First-principles data

We ran HSE06@PBE on monoclinic SnSi₅Ge₆ (Pm) (+1.6% uniaxial deformation along [100]) and found that its computed E_g^dir is 0.835 eV.
We ran r2SCAN meta-GGA on CdSb-type ZnAs (-1.2% uniaxial deformation along [010]) (remark: doubtful: the k-points may have missed a band edge, or a crossing of bands) and found that its computed E_g^dir is 0.985 eV.
When zinc blende GaAs (F4̄3m) is calculated with HSE06@PBE, the computed E_g^dir is 1.222 eV. In the lab, it shows a band gap of 1.43 eV (zincblende).
We ran HSE06@PBE on cubic OsGe (P2₁3) (-0.8% (111) biaxial strain) and found that its computed E_g^dir is 0.829 eV.
When monoclinic AlGaS₃ (C2/m) is calculated with PBE0@PBE, the computed E_g^dir is 3.146 eV.
When monoclinic SnPb₅Se₆ (P2/m) (biaxially strained by +1.6% in the (010) plane, cell otherwise fixed) is calculated with DFT (PBE), the computed E_g^dir is 0.241 eV.
When monoclinic WK₂O₄ (C2/m) (at a pressure of 9 GPa) is calculated with r²SCANh, the computed E_g^dir is 5.996 eV.
We ran DFT (PBE) on trigonal Ga₂InN₃ (P3m1) and found that its computed E_g^dir is 0.515 eV.
When In5P3As2 (Cm) (-2.4% uniaxial strain along [010]) is calculated with r2SCAN meta-GGA, the computed E_g^dir is 0.523 eV. Experimentally, In5P3As2 (alloy, F-43m) has a band gap of 0.93 eV (film, 4 K, photoluminescence).
We ran DFT (PBEsol) on trigonal ordered Mg₀.₅Zn₀.₅O (P3m1) (biaxially strained by +1.5% in the (0001) plane, cell otherwise fixed) and found that its computed E_g^dir is 1.755 eV. In the lab, Mg0.5Zn0.5O (alloy, P63mc) shows a band gap of 4.5 eV (film).
When CuAu-ordered InCuSe₂ is calculated with B3PW91, the computed E_g^dir is 0.643 eV. In experiments on InCuSe2 (chalcopyrite, I-42d), the band gap is 1.02 eV (300 K).
We ran r2SCAN meta-GGA on CuAu-ordered Ga₀.₅Al₀.₅N and found that its computed E_g^dir is 3.352 eV.
When orthorhombic GeHf₂O₆ (C222) is calculated with HSE06 hybrid DFT, the computed E_g^dir is 6.073 eV.
We ran HSE06@PBE on orthorhombic ordered Rb₀.₅Li₀.₅TaO₃ (Pmm2) (+2% uniaxial deformation along [100]) and found that its computed E_g^dir is 4.086 eV.
When rhombohedral TiBi₂SrO₆ (R32) is calculated with AM05, the computed E_g^dir is 0.765 eV.
When a two-dimensional (2D) nanosheet of GeSb₂Se₂Te₂ (uniaxially strained by +0.75% along a shortest lattice vector) is calculated with LAK, the computed E_g^dir is 0.860 eV.
When hexagonal GaP (strained +5.4% in shear between [0001] and [112̄0]) is calculated with r2SCAN meta-GGA, the computed E_g^dir is 1.641 eV. Experiment gives GaP (P63mc) a band gap of 2.19 eV (nanostructure, film, 10 K, photoluminescence excitation).
When tetragonal SnF₄ (I4/mmm) is calculated with PBE0, the computed E_g^dir is 6.356 eV.
We ran PBE0 on rhombohedral SnAl₂SrO₆ (R32) (at a pressure of 12 GPa) and found that its computed E_g^dir is 3.084 eV.
When Mg2Cd3O5 (I-4m2) is calculated with SCAN, the computed E_g^dir is 0.778 eV.
We ran BLYP on orthorhombic NbYO₄ (Cmmm) and found that its computed E_g^dir is 2.491 eV. In experiments on NbYO4 (C2/c), the optical gap is 4.3 eV (luminescence excitation spectrum).
When hexagonal Al₃ScC₃ (P6₃/mmc) (+1% [0001] uniaxial strain, lateral dimensions fixed) is calculated with HSE03 (remark: doubtful: the step to a band edge, which was taken from another method's bands, may not hold here), the computed E_g^dir is 2.172 eV.
When trigonal ordered Cd₀.₂₅Mg₀.₇₅O (P3m1) is calculated with HSE03, the computed E_g^dir is 2.389 eV.
We ran HSE06@PBE on monoclinic ordered Hg₀.₅Zn₀.₅S (Cm) (+3% [010] uniaxial strain, lateral dimensions fixed) and found that its computed E_g^dir is 1.444 eV.
We ran GW (G0W0@LDA) on 3C-SiC (-1% uniaxial deformation along [001]) and found that its computed E_g^dir is 5.654 eV. In the lab, unstrained SiC (3C, F-43m) shows a smallest direct gap of 5.8 eV (X5v-X1c critical point transition, assigned with band calculation, reflectivity).
We ran PBE0@PBE on hexagonal Al₃PAs₂ (P6₃mc) and found that its computed E_g^dir is 3.300 eV.
When 4H-Ge (P6₃/mmc) (-2% (0001) biaxial strain) is calculated with HSE06 hybrid DFT, the computed E_g^dir is 0.742 eV.
When orthorhombic GaB₃N₂As₂ (Pmm2) is calculated with PBE0@PBE, the computed E_g^dir is 2.663 eV.
We ran HSE06@PBE on Hf3SSe5 (R3) (+1% biaxial strain in the (0001) plane) and found that its computed E_g^dir is 2.158 eV.
We ran DFT-LDA on CuP2 (P21/c) (+1.6% uniaxial strain along [010]) and found that its computed E_g^dir is 0.789 eV.
When orthorhombic HgCuAgI₄ (P222) (+1.6% (100) biaxial strain) is calculated with PBE0, the computed E_g^dir is 1.677 eV.
When SnSi7C8 (Pm) (+1.5% biaxial strain in the (001) plane, other dimensions held) is calculated with GFN1-xTB (tight binding), the computed E_g^dir is 2.208 eV.